Simulation summary

With r²SCAN, we obtain for Fe2Co5SiB2 (P4/mbm) a site moments (Fe) of 3.21 μB and a site moments (B) of -0.08 μB.

In the lab, CuGa5Se8 (P-42m) shows a refractive index of 2.62 (polycrystal, 295 K, Cauchy fit to ellipsometric refractive index). With r2SCAN shifted to the HSE06 gap, we obtain for CuGa5Se8 (P-42m, tetragonal) a refractive index at 589 nm (across c) of 2.90 and a refractive index at 589 nm (along c) of 3.10.

Calculations on Ag3Ca4Pt (P4/mmm, tetragonal) with r²SCAN yield a mean Bader basin volume (Ca) of 14.4 Å³, a mean Bader basin volume (Pt) of 32.6 Å³ and a mean Bader basin volume (Ag) of 33.5 Å³.

With r²SCAN, we obtain for Cs2O7Pb2Si2 (P-3m1, trigonal) a mean Bader charge (Cs) of 0.87 e, a mean Bader charge (Pb) of 1.28 e, a mean Bader charge (Si) of 3.31 e and a mean Bader charge (O) of -1.56 e.